{"compound": "YThN2", "space_group": "R-3m", "method": "DFT-r2SCAN", "theoretical energy gap [eV]": 0.00}
{"compound": "Ba4SrGe3", "space_group": "I4/mcm", "system": "(103) surface", "method": "DFT-PBEsol", "γ_surf [J m-2]": 0.57}
{"compound": "(10-14)-oriented Sc2AsS surface", "space_group": "R-3m", "method": "DFT-r2SCAN", "γ_surf [J m-2]": 0.66}
{"compound": "(11-2)-oriented WNiB surface", "space_group": "C2/m", "system": "treated as non-magnetic", "method": "DFT-r2SCAN", "γ_surf [J m-2]": 3.00}
{"compound": "Sc8GeTe12", "space_group": "P-3m1", "method": "r2SCAN+rVV10", "cell volume per atom [A^3/atom]": 28.9}
{"compound": "Cd4Si2O7F2", "space_group": "P21/c", "method": "DFT-HSE06", "theoretical energy gap [eV]": 3.75}
{"compound": "MgTe", "space_group": "P-3m1", "method": "DD-RSH-CAM with spin-orbit coupling", "theoretical smallest vertical gap relative to the band gap E_g, both from DD-RSH-CAM [eV]": 0.00}
{"compound": "Ru4Zn2SnGe", "space_group": "P4/mmm", "method": "r2SCAN+rVV10", "density ρ [g/cm3]": 10.77, "energy relative to competing phases [meV/atom]": 56, "cohesive energy per atom [eV/atom]": 4.83, "density of states at the Fermi level [per eV per atom]": 0.79}
{"compound": "(001)-oriented Zr2RuPd2Bi2 surface", "space_group": "I4/mmm", "method": "DFT-r2SCAN", "work function φ [eV]": 4.18}
{"compound": "CuAl2PN4", "space_group": "I-4", "method": "r2SCAN+rVV10", "bulk modulus B [GPa]": 226}
{"compound": "W3Te2S4", "space_group": "C2", "method": "an optimally tuned hybrid (PBE-based)", "tuned SR EXX fraction [%]": 3.6, "quadratic spread of the Wannier function used to tune the functional [Å²]": 4.35}
{"compound": "LaCd3PSe3", "space_group": "R3m", "method": "DFT-r2SCAN", "r2SCAN high-frequency relative permittivity": 7.43}
{"compound": "GaSnTaO6", "space_group": "P42nm", "method": "DFT-r2SCAN", "magnetic moment per atom [μB per atom]": 0.00}
{"compound": "GaAl3Sb4", "space_group": "P-43m", "method": "r2SCAN+rVV10", "density ρ [g/cm3]": 4.56, "energy relative to competing phases [meV/atom]": 3, "cohesive energy per atom [eV/atom]": 3.40}
{"compound": "NiHf3S6", "space_group": "R3", "method": "DFT-r2SCAN", "shear modulus [GPa]": 41, "elastic modulus [GPa]": 101}
{"compound": "Sm6Ge2RuS14", "space_group": "P3", "method": "DFT-r2SCAN", "formation energy from the elements [eV/atom]": -1.75}
{"compound": "hexagonal VB2", "system": "temperature: 1600", "method": "PET-MAD corrected by r2SCAN, by classical dynamics at 300 K", "linear expansion coefficient α at 300 K from MD with a DFT-corrected force field [ppm/°C]": 9.1}
{"compound": "Ca5Si3", "space_group": "I4/mcm", "expt.": "volume 27.13 Å³/atom (diffraction)", "method": "DFT-r2SCAN", "cell volume per atom [A^3/atom]": 26.9}
{"compound": "(11-21)-oriented Pd6Si2As surface", "space_group": "P-62m", "method": "DFT-r2SCAN", "remark": "on the PdAs side of (11−21)", "activation barrier E_a for dissociative adsorption of H2S(g) calculated with the r2SCAN functional [eV]": 0.00}
{"compound": "orthorhombic SiAs2", "space_group": "Pbam", "system": "H interstitial defect (H(i))", "method": "r2SCAN+rVV10, against HSE06's band edges", "donor level below the CBM [eV]": 0.75, "defect acceptor level above the valence band edge [eV]": 0.75, "deepest defect level measured from the nearest band edge [eV]": 0.75, "formation energy of interstitial H⁺ with the Fermi level at the valence band maximum [eV]": 0.93}
{"compound": "Rh5Zn2In5", "space_group": "Pmn21", "system": "(132) surface", "method": "r2SCAN+rVV10", "γ_surf [J m-2]": 1.38}
{"compound": "Li3PO4", "space_group": "I-42m", "method": "DFT-r2SCAN", "bulk modulus B [GPa]": 80}
{"compound": "ZrAl4C4", "space_group": "P-3m1", "method": "DFT-r2SCAN", "formation energy from the elements [eV/atom]": -0.40}
{"compound": "SiSe2", "space_group": "I-42d", "expt.": "SiSe2 (phase not stated): band gap 2.4 eV", "method": "DFT-HSE06", "theoretical minimum direct band gap [eV]": 3.33, "theoretical band gap with SOC [eV]": 3.21}